DFT-PBEsol run on Sr2AgGa in Fm-3m finished: formation energy = -0.27 eV per atom
r2SCAN+D4 run on Be4Se3O in #215 finished: volume = 14.0 Å³ per atom
SOGGA11 run on TiCu2 in P6/mmm finished: density of states within about 0.2 eV of the Fermi level = 0.810 states/eV per atom, mean Fermi velocity = 3.678 10⁵ m/s
optB88-vdW+SOC run on CrPt3 in #221, at the lattice parameters of CrAu3 finished: net magnetic moment = 0.73 μB per atom [measured: CrPt3 (Pm-3m): net moment 0.63 μB/atom (from the magnetisation, on an annealed alloy)]
DFT-r2SCAN run on Au3Cu5 in Cmmm, at 12 GPa (remark: without LO-TO splitting) finished: highest zone-center phonon frequency = 241 cm⁻¹
MS0 run on InNbCu4 in #216 finished: net magnetic moment = 0.30 μB per atom
DFT (LDA) run on MoRuGe in #187 finished: volume = 14.0 Å³ per atom
r2SCAN0 run on o-hafnium oxide in #29, -4.5% axial strain along [001] at fixed cross-section finished: calculated smallest direct gap = 7.349 eV [measured: unstrained HfO2 (monoclinic, P21/c): smallest direct gap 5.61 eV (powder, 300 K, diffuse reflectance)]
MS-B86bl run on YB2C2 in #127 finished: volume = 10.3 Å³ per atom
evGW0@r2SCAN run on ZrRu2Si in Fm-3m, -1% uniaxial strain along [001] finished: calculated smallest direct gap = 0.935 eV
PBEsol+D3(BJ) run on RbNaH2Cl4 in #97 finished: mean electron effective mass = 0.44 electron masses
PET-OMat-S (machine-learned potential) run on TiRe2Mo in Fm-3m finished: volume = 15.3 Å³ per atom
DFT-r2SCAN run on SiGa in #38 finished: formation energy = 0.32 eV per atom
DD-RSH-CAM run on indium sulfide in #12 finished: calculated band gap = 2.09 eV [measured: In2S3 (beta, tetragonal, I41/amd): band gap 2.0 eV (single crystal, optical absorption)]
PET-OMat-S (machine-learned potential) run on Mg2ZrGeN4 in Pmn21 finished: formation energy = -0.95 eV per atom
PET-OMat-S (machine-learned potential) run on La4Pd3PtBi4 in #215 (remark: without LO-TO splitting) finished: highest zone-center phonon frequency = 135 cm⁻¹
DFT-r2SCAN run on In2ZrF6 in C2/m, -1% uniaxial strain along [100] (remark: doubtful: the cell may not be fully relaxed) finished: lattice constant c = 7.162 Å, density = 4.159 g/cm³, mean transverse strain = 0.368 %
optB88-vdW run on Ta2Pd in #69 finished: density of states within about 0.2 eV of the Fermi level = 0.762 states/eV per atom, mean Fermi velocity = 4.497 10⁵ m/s, energy relative to the P4/nmm structure = 20.95 meV/atom
MACE-MPA-0 (machine-learned potential) run on MgCdPd3Si in #160 finished: formation energy = -0.57 eV per atom
DFT-PBEsol run on Al3P2As in I-4m2 (remark: without LO-TO splitting) finished: highest zone-center phonon frequency = 436 cm⁻¹
WC run on SnPbTe2 in #166 (remark: doubtful: it includes the strain energy of another functional's geometry) finished: formation energy = -0.32 eV per atom
HSE12s run on Cu2AlTlSe4 in #82 finished: calculated smallest direct gap = 0.866 eV
PET-OMAD-S (machine-learned potential) run on Pd7Zn in #225 finished: bulk modulus = 183 GPa
DFT-HSE06 run on Sc3As2Bi in #164 finished: lowest optical phonon at the zone centre (negative if imaginary) = 90.38 cm⁻¹